Calculations on orthorhombic PtSi (space group Pnma) (+2% biaxial strain in the (001) plane) with GGA-PBE yield a volume of 15.7 Å³ per atom. Experimentally, unstrained PtSi (Pnma) has a volume of 14.79 Å³/atom (diffraction).
Calculations on the Be-La-Mn compound BeLaMn12 (space group Fm-3c, No. 226) with GGA-PBE yield a volume of 12.3 Å³ per atom.
Calculations on tantalum niobium nitride (TaNb2N3) (space group Cm, No. 8) with r²SCAN yield a volume of 10.8 Å³ per atom.
Calculations on gold indium tin antimonide (Au2InSn2Sb) (space group P-4m2, No. 115) with GGA-PBE yield a volume of 26.1 Å³ per atom.
Calculations on ordered Sn0.5Si0.5O2 (space group F-43m, No. 216) with MACE-MPA-0 (machine-learned potential) yield a volume of 22.9 Å³ per atom.
Calculations on ordered W0.5Mo0.5Co3 (space group P-6m2, No. 187) (-0.5% (0001) biaxial strain) with EAM (force field) yield a volume of 12.1 Å³ per atom.
Calculations on TaW2Mo3C6 (space group P3m1) with GGA-PBE yield a volume of 10.6 Å³ per atom.
With GGA-PBEsol, we obtain for Cd3OSi (space group Pm-3m, No. 221) a volume of 18.6 Å³ per atom.
With PET-MAD-S 1.6 (machine-learned potential), we obtain for Cu3NbSSe3 (space group R3m, No. 160) (-1% (11-20) biaxial strain) a volume of 21.9 Å³ per atom.
Calculations on GeScSbSe4 (space group I-4m2) with GGA-PBEsol yield a volume of 24.2 Å³ per atom.
Calculations on C5GeSn2 (space group P3m1, No. 156) with r2SCAN+rVV10 yield a volume of 12.6 Å³ per atom.
Calculations on ordered Ta0.125Nb0.875N (space group Pmm2, No. 25) ([010] axis strained uniaxially by +1.5%) with GGA-PBEsol yield a volume of 10.5 Å³ per atom.
Calculations on KLaTi2O6 (space group P4/mmm) with GGA-PBEsol yield a volume of 11.8 Å³ per atom.
Calculations on CsGd2CuS4 (space group Cmcm) with PBE+U yield a volume of 25.2 Å³ per atom.
Calculations on α-Si3N4 (space group P31c) with SevenNet-0 (machine-learned potential) yield a volume of 10.7 Å³ per atom. Experiment gives Si3N4 (P31c) a volume of 10.49 Å³/atom (diffraction).
With DFT-LDA, we obtain for yttrium scandium indium nitride (Y2Sc4InN7) (space group Cm, No. 8) ([100] axis strained uniaxially by -2.25%) a volume of 11.9 Å³ per atom.
Calculations on Na5Cl3I2 (space group C2/m) (+1% biaxial strain in the (001) plane) with GGA-PBE yield a volume of 28.1 Å³ per atom.
Calculations on GeSi2 (space group Cm, No. 8) ([100] axis strained uniaxially by +1%) with GFN1-xTB (tight binding) yield a volume of 22.9 Å³ per atom.
Calculations on GeO12Si4Sn (space group C2, No. 5) (-2% (001) biaxial strain) with rigid-ion Morse (force field) yield a volume of 13.8 Å³ per atom.
Calculations on BCo8N (space group P-42m, No. 111) with PET-OMat-S (machine-learned potential) yield a volume of 10.6 Å³ per atom.
With MACE-MPA-0 (machine-learned potential), we obtain for lithium manganese fluoride (LiMnF4) (space group I4_1/amd, No. 141) (remark: not the ground state) a volume of 12.0 Å³ per atom.
With PET-OMAD-S (machine-learned potential), we obtain for ordered Cd0.5Zn0.5O (space group P3m1, No. 156) (+1.2% (0001) biaxial strain) a volume of 14.0 Å³ per atom.
Calculations on Cd2ZnS3 (space group P3m1) with GGA-PBE yield a volume of 24.1 Å³ per atom.
Calculations on CuIInP (space group I2_12_12_1, No. 24) (-3% (100) biaxial strain) with PET-OMat-S (machine-learned potential) yield a volume of 27.1 Å³ per atom.
Calculations on cesium sodium lead iodide (CsNaPb2I6) (space group P4/mmm, No. 123) with GGA-PBEsol yield a volume of 48.6 Å³ per atom.
Calculations on scandium gallium aluminum oxide (Sc2GaAlO6) (space group Cm, No. 8) with GGA-PBE yield a volume of 11.4 Å³ per atom.
Calculations on cobalt platinum silicide (Co2Pt3Si10) (space group I4/mmm, No. 139) (-1.2% (001) biaxial strain) with r²SCAN yield a volume of 14.3 Å³ per atom.
With r²SCAN, we obtain for Sr2HfSnO6 (space group C2/m) a volume of 13.5 Å³ per atom.
With GGA-PBE, we obtain for indium oxide (In2O3) (space group P-3m1, No. 164) a volume of 13.0 Å³ per atom. As measured, In2O3 (R-3c) has a volume of 12.61 Å³/atom (diffraction).
Calculations on P2O3 (space group Fd-3m) with r2SCAN+rVV10 yield a volume of 16.2 Å³ per atom. As measured, P2O3 (P21/m) has a volume of 16.60 Å³/atom (diffraction).
With GGA-PBEsol, we obtain for manganese zirconium oxide (MnZrO3) (space group R-3, No. 148) ([1-100] axis strained uniaxially by +1.6%) a volume of 12.0 Å³ per atom.
Calculations on layered LiCoO2 (space group R-3m) (+1% uniaxial strain along [0001]) with PET-OMAD-S (machine-learned potential) yield a volume of 8.0 Å³ per atom. In the lab, unstrained LiCoO2 (R-3m) shows a volume of 8.04 Å³/atom (298 K, diffraction).